compound	symmetry	system	experimental value	functional	remark	result
GeMnO2	No. 36	(010) plane strained biaxially by +1%	-	rev-vdW-DF2	-	maximum spin magnetic moment on a single atom 4.126 Bohr magnetons; strain-induced change in total energy 0.719 meV per atom; average in-plane stress (σxx + σyy)/2 (tensile > 0) 1.077 GPa
lead iron tantalate	No. 25	-	Pb2FeTaO6 (alloy, R3m): ordered moment = 3.08 μB (for Fe, 10 K, neutron powder diffraction)	HSE06	not the ground state	maximum spin magnetic moment on a single atom 4.223 Bohr magnetons
BrCl5Cs2Mn	No. 107	120° spin spiral	-	HSE06	-	maximum spin magnetic moment on a single atom 3.302 Bohr magnetons; energy difference ΔE with respect to the FM-initialised solution -3.318 meV per Mn atom
CdMnS2	No. 8	-	-	LDA	-	maximum spin magnetic moment on a single atom 3.913 Bohr magnetons
AlLaO6Ru2	No. 146	in the LaScRu2O6 lattice	-	HSE03	-	maximum spin magnetic moment on a single atom 0.989 Bohr magnetons
Ba2IrLaO6	No. 12	(001) plane strained biaxially by -1%	-	HSE06	-	maximum spin magnetic moment on a single atom 1.292 Bohr magnetons
As2CuMg2O8	No. 2	-	-	WC	-	maximum spin magnetic moment on a single atom 0.617 Bohr magnetons
KGdTe2	R-3m	-	-	PBEsol+U+SOC	-	maximum spin magnetic moment on a single atom 6.850 Bohr magnetons; largest absolute orbital contribution to an atom's magnetic moment 0.004 Bohr magnetons
RbCuInF6	P312	-	-	MS-B86bl	-	maximum spin magnetic moment on a single atom 0.779 Bohr magnetons
HfVSe2Te2	Cm	-	-	HISS	-	maximum spin magnetic moment on a single atom 1.914 Bohr magnetons
CoHgF2	R-3m	spins parallel	-	HSE06	-	maximum spin magnetic moment on a single atom 2.680 Bohr magnetons
quadruple perovskite Cu3O12Sn4Sr	-	-	-	vdW-DF2	-	maximum spin magnetic moment on a single atom 0.573 Bohr magnetons
CoCu2O2Se2Sr2	No. 139	-	-	HSE06	-	maximum spin magnetic moment on a single atom 2.447 Bohr magnetons
LuOPV	No. 51	-	-	HSEsol	-	maximum spin magnetic moment on a single atom 2.112 Bohr magnetons
Cr4Se8Zr	No. 164	+2.25% (0001) biaxial strain, out-of-plane dimension fixed	-	HSE06	-	maximum spin magnetic moment on a single atom 3.187 Bohr magnetons
Se3SnTeV	No. 6	-	-	HSE06+D3(BJ)	-	maximum spin magnetic moment on a single atom 1.837 Bohr magnetons
MnO6PdPt	No. 149	-	-	HSE06	-	maximum spin magnetic moment on a single atom 3.052 Bohr magnetons
pyrochlore Lu2O7V2	-	at 2 gigapascals	Lu2O7V2 (Fd-3m) at ambient pressure: ordered moment = 0.95 μB (powder, for V, 5 K, SQUID saturation moment per V)	HSE06	-	maximum spin magnetic moment on a single atom 1.000 Bohr magnetons
F6MoTl	No. 148	-	-	PBEsol+SOC	-	maximum spin magnetic moment on a single atom 0.813 Bohr magnetons; largest absolute orbital contribution to an atom's magnetic moment 0.301 Bohr magnetons
Al4CoMgO8	No. 216	-	-	PBEsol	-	maximum spin magnetic moment on a single atom 2.408 Bohr magnetons; polycrystalline Poisson's ratio ν (Hill average) 0.292; longitudinal wave velocity of the polycrystalline aggregate 9.012 km s⁻¹; polycrystalline transverse sound velocity 4.884 km s⁻¹; Debye temperature from elastic constants 766.7 K
CrMgMoO6	No. 8	-	-	HSE06	-	maximum spin magnetic moment on a single atom 1.881 Bohr magnetons
Br6CrCs2In	No. 225	-	-	HSE06	not the ground state	maximum spin magnetic moment on a single atom 3.090 Bohr magnetons; hole eff. mass (directional harmonic avg.) 0.239 m_e
V3PO7	R3m	spins up-up-down	-	HSE06	-	maximum spin magnetic moment on a single atom 1.851 Bohr magnetons; E − E(FM start) 11.48 meV per V atom
Br6Cs2KV	No. 225	↑↓↑↓ spin stacking of (001) planes	-	HSE06	-	maximum spin magnetic moment on a single atom 1.928 Bohr magnetons
BaCoO8SSe	No. 8	moments aligned ↑↑↓	-	PBE0	-	maximum spin magnetic moment on a single atom 2.741 Bohr magnetons
CuGaMnS3	No. 1	+−+− spin arrangement	-	WC	-	maximum spin magnetic moment on a single atom 4.263 Bohr magnetons; energy difference ΔE with respect to the FM-initialised solution -16.97 meV per Mn atom
ErO8Rb3V2	No. 164	(11-20) plane strained biaxially by -1.2%	-	PBEsol	not the ground state	maximum spin magnetic moment on a single atom 2.876 Bohr magnetons; strain-induced change in total energy 1.553 meV per atom; average in-plane stress (σxx + σyy)/2 (tensile > 0) -1.306 GPa
CrF2Sn2Te2	No. 115	-	-	HSE06	not the ground state	maximum spin magnetic moment on a single atom 3.820 Bohr magnetons
PtS4V	No. 8	↑↑ spin arrangement	-	TASK	-	maximum spin magnetic moment on a single atom 1.437 Bohr magnetons
spinel nickel germanate	-	uniaxially strained by -3% along [110]	unstrained Ni2GeO4 (spinel, Fd-3m): ordered moment = 2.2 μB (for Ni, neutron diffraction)	r2SCAN	-	maximum spin magnetic moment on a single atom 1.658 Bohr magnetons; strain-induced change in total energy 7.119 meV per atom; uniaxial stress (tension positive) -7.443 GPa
BiCl6V	No. 148	+2% axial strain along [0001] at fixed cross-section	-	r2SCAN	-	maximum spin magnetic moment on a single atom 1.865 Bohr magnetons; strain-induced change in total energy 1.414 meV per atom; uniaxial stress (tension positive) 1.105 GPa
Ca2FeMoO6	No. 87	in the Sr2FeMoO6 lattice	unstrained Ca2FeMoO6 (P21/c): ordered moment = 4 μB (for Fe, neutron diffraction)	HSE06	doubtful	maximum spin magnetic moment on a single atom 4.067 Bohr magnetons